Simulation summary

| formula | symmetry | system | functional | remark | result | measured |
|---|---|---|---|---|---|---|
| Al4CoRhCu2 | #123 | - | LDA | - | largest spin moment on one atom 0.000 μB | - |
| Mn2CrCu3O6 | #12 | - | PBE+U | - | largest spin moment on one atom 4.000 μB | - |
| NiYO3 | #62 | - | r2SCAN | - | largest spin moment on one atom 0.961 μB | NiYO3 (monoclinic distorted perovskite, insulating state, P21/c): ordered moment 0.7 μB (powder, for Ni) |
| Ni2V3Si | #227 | - | PBE | - | largest spin moment on one atom 0.000 μB | - |
| FeCsBr4 | #123 | lattice fixed to that of RbFeBr4 | PBEsol | - | largest spin moment on one atom 3.501 μB | - |
| Ga3Pd2CoGd3 | #174 | - | PBE+U | - | largest spin moment on one atom 6.960 μB | - |
| V2K4Rb2O7 | #7 | - | PBE+U | - | largest spin moment on one atom 0.930 μB | - |
| VTi3O8 | #8 | biaxially strained by +0.5% in the (001) plane | PBE | - | largest spin moment on one atom 0.701 μB; energy relative to the unstrained cell 0.444 meV/atom; mean in-plane stress, positive in tension 1.261 GPa | - |
| NaMnO2 | P-1 | at 4.5 GPa | RPBE | - | largest spin moment on one atom 3.470 μB | NaMnO2 (P-1) at ambient pressure: ordered moment 2.92 μB (for Mn, neutron powder diffraction) |
| Fe2MgO4 | #141 | - | PBE0 | - | largest spin moment on one atom 4.213 μB | Fe2MgO4 (spinel, Fd-3m): ordered moment 2.48 μB (for Fe, Fe3+ on octahedral B site, 14 mol% Mg on A sites, neutron diffraction) |
| Na2NiCl4 | I41/amd | +3% biaxial strain in the (001) plane | PBEsol | - | largest spin moment on one atom 1.434 μB; energy relative to the unstrained cell 5.140 meV/atom; mean in-plane stress, positive in tension 1.149 GPa | - |
| CrAgO2 | #12 | biaxially strained by +1.5% in the (010) plane | PBE+U | - | largest spin moment on one atom 2.813 μB | - |
| Ni9GdGe4 | #140 | - | PBE+U | - | largest spin moment on one atom 6.910 μB | - |
| Mn2Ag6O7 | #13 | - | PBE+U | - | largest spin moment on one atom 3.550 μB | - |
| Co3Ca2NaO6 | #69 | - | r2SCAN | - | largest spin moment on one atom 1.300 μB | - |
| Fe3Co3Si2 | R3m | -3% biaxial strain in the (0001) plane | PBEsol | - | largest spin moment on one atom 2.632 μB; energy relative to the unstrained cell 33.50 meV/atom; mean in-plane stress, positive in tension -16.59 GPa | - |
| Fe4ZnMnO8 | #216 | - | r2SCAN | - | largest spin moment on one atom 4.270 μB | - |
| Ni2Ag6Na8O9 | #147 | - | PBE+U | - | largest spin moment on one atom 1.780 μB | - |
| FeMnIn2O6 | #187 | under +3.38% shear between [0001] and [1-100] | PBEsol | - | largest spin moment on one atom 3.849 μB | - |
| CuCoTi2 | #123 | - | WC | doubtful | largest spin moment on one atom 0.556 μB | - |
| HgMnBa2S4 | #123 | - | HSE06 | - | largest spin moment on one atom 4.213 μB | - |
| CoAg3Na3O4 | #186 | - | r2SCAN | - | largest spin moment on one atom 2.600 μB | - |
| Mn2AsCl | #99 | - | rev-vdW-DF2 | - | largest spin moment on one atom 3.453 μB | - |
| FeCaLiF6 | #163 | - | PBE+U | - | largest spin moment on one atom 4.430 μB | - |
| H4MnO2Cl2 | #12 | - | AM05 | - | largest spin moment on one atom 4.592 μB | - |
| SrMn2Ta2O9 | Cmc21 | - | PBE+U | - | largest spin moment on one atom 3.950 μB | - |
| NaVO2 | R-3m | - | r2SCAN | not the ground state | largest spin moment on one atom 1.834 μB | NaVO2 (C2/m): ordered moment 0.98 μB (powder, for V) |
| RbNiGe3O8 | C2 | - | r2SCAN | - | largest spin moment on one atom 1.990 μB | - |
| Ir2EuB2 | #70 | - | PBE+U | - | largest spin moment on one atom 6.700 μB | - |
| MnS | #194 | -2.4% [0001] uniaxial strain | PBE | - | largest spin moment on one atom 3.900 μB; energy relative to the unstrained cell 4.178 meV/atom; uniaxial stress, positive in tension -3.290 GPa | unstrained MnS (α, Fm-3m): ordered moment 5 μB (for Mn, low temperature, neutron diffraction) |
| NiTiO2Br2 | - | sheet | PBE | - | largest spin moment on one atom 1.477 μB | - |
| Sr3Ru2O7 | I4/mmm | - | PBE | doubtful | largest spin moment on one atom 1.072 μB | - |